DFT results

Mg4SSeTe2 (Pm); GGA-PBEsol; volume: 28 Å³ per atom
Ni8SnGeSi6 (Amm2); GGA-PBEsol; formation energy: -0.4 eV per atom
Ti3Co2Si3 (Cmcm); GGA-PBE; lattice constant a: 3.691 Å; lattice constant b: 9.682 Å; lattice constant c: 12.24 Å; density: 5.252 g/cm³; mean distance to the nearest neighbour: 2.369 Å; mean distance from Ti to its 15 nearest neighbours: 2.902 Å
Co2HfSi2 (I4/mmm), (100)-oriented surface, 3.7 Å thick; GGA-PBE; density of states within about 0.2 eV of the Fermi level: 0.826 states/eV per atom
half-Heusler NiMnSb (F-43m), V(Ni)^0, 24-atom simulation cell, with respect to the elemental phases; PET-OMat-S (machine-learned potential); formation energy: 1.2 eV
delta-GaSe, Si(Ga) (site 1 of 4), dopant: Si, 4.17%; LDA (remark: doubtful); net spin moment of the cell: 0.001 μB; largest spin moment on one atom: 0.000 μB
Pb5S4Se (R-3m), (11-20) surface, 4.2 Å film; GGA-PBEsol; ionization energy: 4.8 eV
Pb3ZrTi2O9 (Pm), Sb substituting for Pb (4-fold site), 1 in 6; GGA-PBE (remark: doubtful); net spin moment of the cell: 1 μB
CuAl2-type CrSb2 (I4/mcm), (101)-oriented surface, 8.6 Å thick; GGA-PBE; magnetic moment: 0.8 μB per atom
BaPtSi3 (I4mm), (100) surface, 6.6 Å film; r²SCAN (remark: doubtful: it includes the strain energy of another functional's geometry); surface energy: 0.9 J/m²
TaNbS8 (P422), Se(S), dopant: Se, 6.25%; GGA-PBEsol; density of states within about 0.4 eV of the Fermi level: 0.234 states/eV per atom
Ta (Im-3m); GGA-PBE; density of states within about 0.4 eV of the Fermi level: 1.315 states/eV per atom
C15 TaV2; GGA-PBEsol; lattice constant a: 7.047 Å; vs experiment: a = 7.16 Å (diffraction)
LiAlSi (P4/nmm), (001)-oriented surface, 13.2 Å thick; GGA-PBEsol; density of states within about 0.2 eV of the Fermi level: 0.167 states/eV per atom
Cd4ZnSe4Te (Cm), V(Se)^0 (site 4 of 4), 30 atoms per supercell; MS2; calculated widest gap near the Fermi level: 0.566 eV; calculated gap between filled and empty levels: 0.566 eV
Cd3ZnSe4 (P-43m); SevenNet-0 (machine-learned potential); formation energy: -0.6 eV per atom
rock-salt SrSe, (110)-oriented surface, 6.6 Å thick; GGA-PBEsol; electron affinity: 2.7 eV; vs experiment: SrSe (Fm-3m): electron affinity = 1.77 eV (temperature dependence of conductivity and thermionic emission)
VNiSi (F-43m), neutral vanadium-on-nickel antisite, 24-atom simulation cell, with respect to the elemental phases; GGA-PBE; formation energy: 0.6 eV
HfNbO4 (I41/amd); GGA-PBEsol (remark: doubtful); density of states within about 0.4 eV of the Fermi level: 0.615 states/eV per atom
Sb2Te3, atomically thin sheet, -2% in-plane biaxial strain; r2SCAN+D3(BJ); ionization energy: 4.9 eV
3R graphite (C), Li(i)^0, in-plane strain: -0.75% biaxial, plane: (0001), cell size: 32 atoms, μi = μi(pure element); r2SCAN+rVV10 (remark: doubtful: it includes the strain energy of another functional's geometry); formation energy: 0.1 eV
BiInSe3, neutral Se vacancy (next to 3 Bi and 3 In) in a sheet, 35-atom cell, from the pure elements; GGA-PBE (remark: doubtful: it includes the strain energy of another functional's geometry); formation energy: 1.8 eV
GeBi3SbTe7 (P3m1), neutral Bi-on-Te antisite (site 2 of 7), 36-atom cell; r2SCAN+rVV10; mean outward shift of the defect site's first shell of neighbours: -0.029 Å; largest shift of a host atom: 0.061 Å
NbW3Te8 (Pm), vanadium incorporated on the niobium sublattice, site fraction 1/4; PBE+D3(BJ); substitution energy: 0.4 eV
VTaC2 (P4/mmm), (110)-oriented surface, 4.4 Å thick; r²SCAN; density of states within about 0.2 eV of the Fermi level: 0.463 states/eV per atom
TaS2 (R-3m), sheet, 1 layer; r2SCAN+rVV10; formation energy: -1.2 eV per atom
Hf2ZrTiCu4Si8 (I4mm); GGA-PBEsol (remark: doubtful); density of states within about 0.4 eV of the Fermi level: 0.361 states/eV per atom
EuGe2 (P6/mmm), (11-20)-oriented surface, 4.4 Å thick; GGA-PBE; work function: 3.8 eV
Ga2InAsSb2 (I-4m2), (100)-oriented surface, 11.0 Å thick; GGA-PBEsol; work function: 4.5 eV
ZrPtS2Se2, atomically thin sheet; GGA-PBEsol (remark: doubtful); ionization energy: 5.8 eV
Co2SbAsSe2 (P21), (001)-oriented surface, 17.4 Å thick; GGA-PBEsol; surface energy: 1.1 J/m²
CsRbTl2BrCl5 (Imm2); GGA-PBEsol; density: 4.234 g/cm³; mean distance to the nearest neighbour: 2.839 Å; lattice constant a: 7.739 Å; lattice constant b: 7.889 Å; lattice constant c: 11.36 Å; mean distance from Cs to its 12 nearest neighbours: 3.960 Å